CrN (Pnma) by r2SCAN-L => reflectance at 589 nm 56.87 %, refractive index at 589 nm 3.253, extinction coefficient at 589 nm 3.476, refractive index at 193 nm 2.238, extinction coefficient at 193 nm 2.502 [experiment: CrN (Fm-3m): refractive index 1.6 (film, at 248 nm)]
NdGa2Sb (P4/mmm) by GGA-PBEsol => energy of formation -0.62 eV per atom
Cs2Au2TeSe (Amm2), (1+1) SL by mTASK => computed band gap 3.16 eV
HfZrNi2Au2Al2 (P3m1), (1+1) SL by PET-OMat-S (machine-learned potential) => bulk modulus 140 GPa
zircon-type LuCrO4 by GGA-PBEsol => volume 12.5 Å³ per atom [experiment: volume 12.71 Å³/atom (diffraction)]
TaMn2B (Cmcm) by MACE-MPA-0 (machine-learned potential) => energy of formation -0.48 eV per atom
Os8AlGa (P4/m), 1 + 1 superlattice by r2SCAN+rVV10 (remark: doubtful: it includes the strain energy of another functional's geometry) => energy of formation 0.14 eV per atom
TaNi2Al (Fm-3m) by GGA-PBEsol => volume 13.0 Å³ per atom